{"compound": "Sc6Ge", "space_group": "C2/c", "method": "r2SCAN", "volume [Å³/atom]": 22.9}
{"compound": "CrO6SrTi", "space_group": "P-1, triclinic", "method": "r2SCAN", "volume [Å³/atom]": 13.5}
{"compound": "La6O10", "space_group": "C2/m, monoclinic", "method": "r2SCAN", "volume [Å³/atom]": 16.4}
{"compound": "GaN6Nb3", "space_group": "Amm2, orthorhombic", "method": "r2SCAN", "volume [Å³/atom]": 13.1}
{"compound": "Ba3NiPd5", "space_group": "Imm2, orthorhombic", "method": "PBEsol", "volume [Å³/atom]": 20.0}
{"compound": "C2CuF12Fe2O4Sn", "space_group": "C2/c, monoclinic", "method": "r2SCAN+rVV10", "volume [Å³/atom]": 13.4}
{"compound": "WSeF2", "space_group": "Pnnm", "method": "r2SCAN+U+rVV10", "volume [Å³/atom]": 16.6}
{"compound": "BaGa12O19", "space_group": "P63mc, hexagonal", "method": "r2SCAN", "volume [Å³/atom]": 10.5}
{"compound": "CuLi6N3Ni2", "space_group": "P-3m1, trigonal", "method": "r2SCAN", "volume [Å³/atom]": 10.6}
{"compound": "Ba4Hf5Li2O23Ta6", "space_group": "P-3m1, trigonal", "method": "r2SCAN", "volume [Å³/atom]": 13.2}
{"compound": "AuGaHg2Te4", "space_group": "I-42m, tetragonal", "method": "r2SCAN+rVV10", "volume [Å³/atom]": 32.1}
{"compound": "NbP2Se7", "space_group": "C2/m, monoclinic", "system": "treated as non-magnetic", "method": "r2SCAN+rVV10", "volume [Å³/atom]": 25.2}
{"compound": "F8Mg3Na2", "space_group": "C2/m, monoclinic", "method": "r2SCAN", "volume [Å³/atom]": 12.4}
{"compound": "Ir2O7W", "space_group": "P-1, triclinic", "method": "r2SCAN+rVV10", "volume [Å³/atom]": 10.9}
{"compound": "CHf2Ta", "space_group": "P-3m1, trigonal", "method": "r2SCAN", "volume [Å³/atom]": 16.8}
{"compound": "CrGa4Ge", "space_group": "P4/mmm, tetragonal", "method": "r2SCAN", "volume [Å³/atom]": 18.9}
{"compound": "IrS2", "space_group": "Pnma", "method": "r2SCAN+rVV10", "volume [Å³/atom]": 16.6, "experiment": "volume 16.54 Å³/atom (diffraction)"}
{"compound": "Cu3NiO5", "space_group": "P63/mmc", "method": "r2SCAN+U", "volume [Å³/atom]": 10.4}
{"compound": "AuF3Zn", "space_group": "P31m, trigonal", "method": "r2SCAN", "volume [Å³/atom]": 13.6}
{"compound": "Ag2NbSbO6", "space_group": "R3", "method": "r2SCAN", "volume [Å³/atom]": 13.7}
{"compound": "Cl4OV2", "space_group": "P-1, triclinic", "method": "r2SCAN+U+rVV10", "volume [Å³/atom]": 20.5}
{"compound": "RaAg2Au4", "space_group": "I4/mmm", "method": "r2SCAN", "volume [Å³/atom]": 21.8}
{"compound": "MgMn2P4Rh2", "space_group": "P21/m, monoclinic", "method": "r2SCAN+rVV10", "volume [Å³/atom]": 14.4}
{"compound": "Tb2FeNiC2", "space_group": "P42/mnm", "method": "r2SCAN", "volume [Å³/atom]": 15.5}